Al1 B1 C38 N2 Si38 (space group Pm)
functional: r2SCAN
enthalpy of formation: -0.3 eV per atom

Rb3ScAs2 (space group Ibam)
functional: r²SCAN+rVV10
enthalpy of formation: -0.8 eV per atom

Al1 Ni1 Pu1 (space group P-62m)
functional: r2SCAN
enthalpy of formation: -0.5 eV per atom

C1 Nb2 Se2 (space group P3m1)
functional: r²SCAN+rVV10
enthalpy of formation: -0.9 eV per atom

B1 Os1 Pt3 (space group R-3m)
functional: r2SCAN
enthalpy of formation: -0.1 eV per atom

ordered InGa0.5Al0.5O3 (space group Pm)
functional: r2SCAN
enthalpy of formation: -2.2 eV per atom

Ca1 Ge2 Ni4 (space group P42/mnm)
functional: r2SCAN
enthalpy of formation: -0.4 eV per atom

NaLuO2 (space group R-3m)
functional: r2SCAN
enthalpy of formation: -3.1 eV per atom

Nd1 O4 V1 (space group I41/amd)
functional: r2SCAN
enthalpy of formation: -3.3 eV per atom

In1 La1 (space group I4/mmm)
functional: r2SCAN
enthalpy of formation: -0.7 eV per atom

BaCa(NO3)4 (space group I-4)
functional: r2SCAN
enthalpy of formation: -1.1 eV per atom

Al1 Ca2 Ni2 (space group C2/c)
functional: r2SCAN
enthalpy of formation: -0.3 eV per atom

C2 Mo1 Ta1 (space group R-3m)
functional: r²SCAN+rVV10
enthalpy of formation: -0.3 eV per atom

Cu1 Fe1 O6 Sr2 (space group Fm-3m)
functional: r²SCAN+U
enthalpy of formation: -1.9 eV per atom

antiperovskite Na3OBr
functional: r2SCAN
enthalpy of formation: -1.6 eV per atom

beta-MgPd3
functional: r2SCAN
enthalpy of formation: -0.5 eV per atom

Cl2 S1 Sr2 (space group P-3m1)
functional: r²SCAN+rVV10
enthalpy of formation: -2.7 eV per atom

Gd3Ni2 (space group R-3)
functional: r2SCAN
enthalpy of formation: -0.2 eV per atom

YCoGa2 (space group Cmcm)
functional: r2SCAN
enthalpy of formation: -0.5 eV per atom

Y2CuO2Cl3 (space group P3m1)
functional: r²SCAN+rVV10
enthalpy of formation: -2.8 eV per atom

Pt2Al (space group Fm-3m)
functional: r²SCAN+rVV10
enthalpy of formation: -0.8 eV per atom
lab value: Pt2Al (Pmma): formation enthalpy = -264 kJ/mol (quoted from the de Boer 1988 and Pretorius 1991 compilations)

cubic In2Ge2O7
functional: r²SCAN+rVV10
enthalpy of formation: -1.9 eV per atom

Cs4 Li1 O4 Si1 (space group P-1)
functional: PBE
enthalpy of formation: -1.9 eV per atom

B4 Ir3 Ru5 (space group P-6m2)
functional: r2SCAN
enthalpy of formation: -0.2 eV per atom

Ca1 Lu1 Pd2 (space group P4/mmm)
functional: r2SCAN
enthalpy of formation: -0.8 eV per atom

La3ThN4 (space group R-3m)
functional: PBE
enthalpy of formation: -1.4 eV per atom

CuAu-ordered Ga0.5Al0.5As
functional: HSE06+D3
enthalpy of formation: -0.5 eV per atom

In2 Pd8 Po1 (space group P4/mmm)
functional: r2SCAN
enthalpy of formation: -0.4 eV per atom

Bi2 C3 Hf4 Hg1 (space group P-3m1)
functional: r²SCAN+rVV10
enthalpy of formation: -0.8 eV per atom

K2SiO3 (space group Cmcm)
functional: r2SCAN
enthalpy of formation: -2.5 eV per atom
lab value: K2SiO3 (phase not stated): formation enthalpy = -1545.1 kJ/mol (298 K)

Sb1 Sc1 Te1 (space group Cmcm)
functional: PBE
enthalpy of formation: -0.7 eV per atom

I1 S1 W1 (space group F-43m)
functional: HSE06+D3
enthalpy of formation: -0.5 eV per atom